First-principles data

formula, symmetry, system, experiment, method, remark, result
GaInSTe, R3m, "2D sheet, 2-layer stack", -, r2SCAN+D3(BJ), -, orientationally averaged effective hole mass (harmonic average) 2.863 mₑ
Au2Tm(001), I4/mmm, d_slab = 4.5 Å, -, SevenNet-l3i5 (machine-learned potential), -, E_surf 0.96 J m⁻²
Co3IrAlGa3, Pmmm, -, -, PET-OMat-S (machine-learned potential), -, E_f -0.37 eV/atom
RhLiRb2Br6(11-20), P-3m1, d_slab = 10.9 Å, -, HSE06, -, E_surf 0.14 J m⁻²
InSb, P3m1, "Re substituting for In, 1 in 18", -, PBEsol, -, substitution energy E_sub 3.44 eV
antifluorite Mg2Ge, Fm-3m, "(110) surface, 13.5 Å film", -, MGGAC, -, electron affinity (EA) 3.17 eV
Ga2NP, Pmc21, "(110) surface, 6.1 Å film", -, r2SCAN, -, calculated band gap 2.15 eV
SiSe (silicon monoselenide), Cmc21, "2D sheet, 3-layer stack", -, vdW-DF-cx, -, orientationally averaged effective hole mass (harmonic average) 3.222 mₑ
Bi2Sn3As6, Cm, "Pb substituting for Sn (site 3 of 3), 1 in 9", -, HSE06, -, "near-Fermi-level density of states (DOS, window half-width ≈ 0.4 eV) 0.208 states/eV per atom"
YZrSe3, P21/m, -, -, HSE06, -, calculated band gap 0.00 eV
ZnSrOTe(100), Cmc21, d_slab = 4.2 Å, -, HSE06, -, electron affinity (EA) 2.40 eV
NiCo3Fe3(11-20), R3m, d_slab = 3.7 Å, -, PBEsol, -, work function 4.30 eV
IrBaGe, P4/nmm, -, -, PBEsol, -, C33 12.01 GPa; C44 9.80 GPa; VRH Poisson's ratio 0.190; polycrystalline longitudinal sound velocity 2.547 km/s; polycrystalline transverse sound velocity 1.576 km/s; ΘD (elastic) 171.7 K
InTlYRbI6, R3, -, -, LDA, -, orientationally averaged effective hole mass (harmonic average) 0.741 mₑ
Tl3AgTe2(010), P21/c, d_slab = 11.1 Å, -, HSE06, "doubtful: differences from other cells or methods may come from unequal k-meshes, smearings or other settings", calculated band gap 1.30 eV
Zn4In4GaGe3, P1, -, -, PBEsol, -, density ρ 7.136 g/cm3; average nearest-neighbor distance ⟨dNN⟩ 2.670 Å; lattice constant a 5.461 Å; lattice parameter b 6.226 Å; c-axis length 7.683 Å; average bond length from Ga to its 4 closest atoms 2.687 Å
chalcopyrite silver aluminium selenide, I-42d, -, volume = 23.83 Å³/atom (diffraction), r2SCAN, -, volume per atom 24.7 A^3/atom
ZrO2 (zirconium dioxide), Pbcn, -, -, LDA, -, orientationally averaged effective hole mass (harmonic average) 2.233 mₑ
Al6Ni3PtCo2(100), P2/m, d_slab = 12.2 Å, -, PBEsol, -, "near-Fermi-level density of states (DOS, window half-width ≈ 0.2 eV) 0.518 states/eV per atom; spin polarization P close to the Fermi level 4.64 %; largest on-site spin moment 0.401 μ_B"
Sn2S3Te, -, "P substituting for S (P_S) (site 2 of 3) in a sheet, 1/18 substitution", -, HSE06, -, calculated widest DOS gap near the Fermi level EF 0.733 eV; calculated energy of the lowest unoccupied state relative to the highest occupied state 0.000 eV
CuLa3N3, P4/mmm, "neutral interstitial H atom (H_i), 28 atoms per supercell", -, HISS, -, "near-Fermi-level density of states (DOS, window half-width ≈ 0.4 eV) 0.157 states/eV per atom"
La6LuYO2, Pmma, -, -, HSE06, -, "near-Fermi-level density of states (DOS, window half-width ≈ 0.4 eV) 0.741 states/eV per atom"
CoSrSeO6(11-20), P312, d_slab = 7.3 Å, -, r2SCAN, -, largest on-site spin moment 1.963 μ_B
CoSc2Mg(110), P4/mmm, d_slab = 6.6 Å, -, r2SCAN, doubtful: it includes the strain energy of another functional's geometry, E_surf 1.33 J m⁻²